DFT results

We ran r2SCAN+rVV10 on ordered AgTe0.5S1.5 [Cc] and found that its volume is 22.6 Å3/atom. Measurements on it find a volume of 22.90 Å³/atom (diffraction). We ran r2SCAN meta-GGA on Ca1 H2 [Fm-3m] and found that its volume is 13.2 Å3/atom. In the lab, Ca1 H2 (Pnma) shows a volume of 12.25 Å³/atom (150 K, diffraction). When dehydroxylated pyrophyllite (Al2Si4O11) [P-1] is calculated with r2SCAN+rVV10, the volume is 12.8 Å3/atom. In the lab, it shows a volume of 13.02 Å³/atom (diffraction). When CaPbTe2 [P4/mmm] is calculated with r2SCAN+rVV10, the volume is 33.2 Å3/atom. We ran r2SCAN meta-GGA on Fe3NiP2 [P-62m] and found that its volume is 11.0 Å3/atom. We ran HSE06 hybrid DFT on ordered ZnSe0.2S0.8 [I-4m2] and found that its volume is 20.6 Å3/atom. We ran r2SCAN meta-GGA on fluorite-type LaH2 [Fm-3m] and found that its volume is 15.2 Å3/atom. As measured, it has a volume of 15.00 Å³/atom (diffraction). We ran HSE06 hybrid DFT on Cu1 O4 Ru1 [Cmmm] and found that its volume is 10.3 Å3/atom. We ran r2SCAN meta-GGA on Li1 Mo1 O4 Rb1 [P63] and found that its volume is 17.9 Å3/atom. When H1 Hg1 S1 [P21/c] is calculated with r2SCAN+D4, the volume is 20.5 Å3/atom. When Ba1 O6 Ru2 [P-31m] is calculated with r2SCAN meta-GGA, the volume is 14.9 Å3/atom. When Eu1 In2 Ir1 [Cmcm] is calculated with r2SCAN meta-GGA, the volume is 23.0 Å3/atom. When Zr4Co2In5 [P2/m] is calculated with r2SCAN meta-GGA, the volume is 20.3 Å3/atom. We ran r2SCAN meta-GGA on tetragonal TiH2 and found that its volume is 7.1 Å3/atom. Measurements on it find a volume of 7.25 Å³/atom (diffraction). When LuRhGe [Pnma] is calculated with r2SCAN+rVV10, the volume is 17.6 Å3/atom. When it is measured, the volume is 17.73 Å³/atom (diffraction). When columbite-type NiV2O6 is calculated with r2SCAN+U, the volume is 9.8 Å3/atom. Experimentally, NiV2O6 (P-1) has a volume of 10.88 Å³/atom (diffraction). When GeV3O9 [Cc] is calculated with r2SCAN+U, the volume is 13.2 Å3/atom. We ran r2SCAN meta-GGA on Cu5 Pd3 [Cmmm] and found that its volume is 12.9 Å3/atom. We ran r2SCAN meta-GGA on Cd2ZnS3 [Cmc21] and found that its volume is 23.3 Å3/atom. When C [Fd-3m] is calculated with r2SCAN+rVV10, the volume is 5.6 Å3/atom. In the lab, it shows a volume of 5.67 Å³/atom (313 K, diffraction). When C14 MgCo2 [P63/mmc] is calculated with r2SCAN meta-GGA, the volume is 13.2 Å3/atom. When C1 Nb1 Sn1 V1 [P-3m1] is calculated with r2SCAN meta-GGA, the volume is 14.7 Å3/atom. When C1 Li1 N1 S1 [Pnma] is calculated with r2SCAN+rVV10, the volume is 14.6 Å3/atom. When As4 Se8 Si1 [P-4] is calculated with r2SCAN+rVV10, the volume is 27.6 Å3/atom. When Mg1 Ni1 Sc4 [F-43m] is calculated with r2SCAN meta-GGA, the volume is 21.6 Å3/atom. We ran r2SCAN meta-GGA on A-site-ordered perovskite CaMn3V4O12 and found that its volume is 10.0 Å3/atom. We ran r2SCAN+rVV10 on ordered ZnGe0.5Si0.5P2 [I-4] and found that its volume is 19.2 Å3/atom. We ran r2SCAN meta-GGA on Zr3N [P6322] and found that its volume is 18.3 Å3/atom. When Fe2 O6 Te1 [Pbcn] is calculated with r2SCAN+U, the volume is 10.6 Å3/atom. Experimentally, Fe2 O6 Te1 (P42/mnm) has a volume of 10.69 Å³/atom (diffraction). When O2 Si1 [Cm] is calculated with r2SCAN meta-GGA, the volume is 18.8 Å3/atom. Measurements on it find a volume of 18.43 Å³/atom (298 K, diffraction). We ran r2SCAN meta-GGA on Mg2 O3 Sr1 [Cmc21] and found that its volume is 14.3 Å3/atom. We ran r2SCAN+rVV10 on KZrS2F [P21/m] and found that its volume is 22.7 Å3/atom.